Simulation summary

Ba6AuInN2 [Amm2]
functional: DFT (r2SCAN)
atomic volume: 33.1 Å3/atom

MgS [P63/mmc]
functional: r2SCAN+rVV10
largest principal effective mass of holes: 0.99 m₀
splitting between the top two valence bands at the VBM: 0.93 eV
minimum CB to CB+1 separation ΔE_min around the CBM: 0.00 eV
smallest energy separation to the next band among states near the valence band maximum: 0.81 eV

ZrCl4 [Imma]
functional: r2SCAN+D4
wavenumber of the softest optical phonon: 36 cm⁻¹
frequency of the highest optical mode at the Γ point (LO–TO splitting included): 432 cm⁻¹
summed width of the hyperbolic frequency windows: 247 cm⁻¹
ω_min of the polar optical modes: 67 cm⁻¹

CsPbSn4 [No. 191]
functional: r2SCAN+rVV10
net magnetic moment μ: 0.00 Bohr magnetons per atom

KGaSbH [No. 156]
functional: hybrid DFT (HSE06)
computed minimum direct energy gap: 1.48 eV
density: 3.84 g/cm3

YbCu2Si2 [No. 139]
functional: DFT-PBEsol
phonon-limited resistivity along the most conductive direction at 300 K, including spin-orbit coupling: 7.20 micro-ohm cm
resistivity anisotropy ρ_max/ρ_min with SOC: 1.36
Ziman resistivity ρ_e-ph at T = 77 K with spin-orbit coupling (SOC): 1.24 micro-ohm cm
temperature coefficient of the phonon-limited resistivity at 300 K with spin-orbit coupling: 0.382 % per K

LaCoSn2 [No. 63]
functional: DFT (r2SCAN)
net magnetic moment μ: 0.00 Bohr magnetons per atom

Mg2PaN3 [No. 12]
functional: r2SCAN with independent particles and HSE06's gap, where absorption reaches 1 per μm
remark: by direct transitions alone, 0.54 eV above the indirect gap
photon energy at which the absorption coefficient reaches 1 μm⁻¹: 3.69 eV

LuSeCl [No. 59]
functional: hybrid DFT (HSE06)
computed minimum direct energy gap: 3.18 eV

LaAgTa2O7 [I-4m2]
functional: DFT (r2SCAN)
static dielectric constant ε_0: 35.9

BaCuH [No. 166]
functional: r2SCAN+rVV10
atomic volume: 22.1 Å3/atom

Si2P6O3F2 [P2]
functional: r2SCAN+rVV10 with independent particles and HSE06's gap, where absorption reaches 1 per μm
photon energy at which the absorption coefficient reaches 1 μm⁻¹: 1.36 eV

Zr2TiAlH [No. 123]
functional: DFT (r2SCAN)
formation energy from the elements: -0.40 eV per atom

RbPH2S4 [Fdd2]
functional: r2SCAN+rVV10
pressure coefficient of the mean refractive index: 72.42 10⁻³ per GPa
max. AOFM for longitudinal acoustic waves: 150.07 10⁻¹⁵ s³/kg
max. Brillouin FOM (n⁷p²/ρv): 1983.3 10⁻⁹ m² s/kg

TlAuZrTe3 [No. 36]
functional: DFT (r2SCAN)
static dielectric constant ε_0: 32.0

NaW2O6 [No. 83]
functional: DFT (r2SCAN)
second-largest principal plasma energy ħω_p as a fraction of the largest: 0.62
avg. imaginary dielectric constant from band-to-band transitions (800–2500 nm): 3.1
spectrally averaged (700–1350 nm) volume-normalised absorption of a small nanosphere in water: 39.1 μm² per μm³
spectrally averaged (400–700 nm) volume-normalised absorption of a small nanosphere in water: 4.7 μm² per μm³

KInZrBr6 [No. 146]
functional: r2SCAN+rVV10 with independent particles and HSE06's gap, where absorption reaches 1 per μm
remark: by direct transitions alone, 0.18 eV above the indirect gap
photon energy at which the absorption coefficient reaches 1 μm⁻¹: 3.27 eV

LiYSe2 [No. 8]
functional: hybrid DFT (HSE06)
computed minimum direct energy gap: 1.73 eV

In5Sn3Ta4S8 [No. 156]
functional: r2SCAN+rVV10
−ε_1/ε_2 at 633 nm: 0.62
633 nm reflectivity: 65 %
luminous transmittance in daylight (10 nm film): 40 %
difference in %R between polarizations (λ = 633 nm): 32 points
second-largest principal plasma energy ħω_p as a fraction of the largest: 1

Cs2Ni3Se4 [No. 69]
functional: DFT (r2SCAN)
atomic volume: 27.2 Å3/atom

GaAl2 [No. 166]
functional: a learned potential, which relaxed it where DFT didn't
MLIP-optimized volume: 16.84 Å3/atom
ML-potential formation energy at its own relaxed geometry: 0.010 eV per atom
MLIP E_hull (MLIP-relaxed structure): 10 meV per atom

Ti2Mo2SnC3 [P3m1]
functional: PBEsol, quasi-harmonic to first order
average linear thermal expansion coefficient at 300 K (PBEsol): 7.4 ppm/°C
PBEsol mean coefficient of linear thermal expansion (CLTE) between 300 and 1000 K: 8.8 ppm/°C
Grüneisen γ (PBEsol, 300 K): 1.86

KSb4F13 [No. 87]
functional: HSE06+D3
atomic volume: 15.8 Å3/atom
lab value: volume 16.42 Å³/atom (diffraction)

Ba2ZnO2I2 [C2/m]
functional: r2SCAN+rVV10
density: 5.45 g/cm3
energy above the convex hull of competing phases: 22 meV per atom
cohesive energy (E_coh): 4.35 eV per atom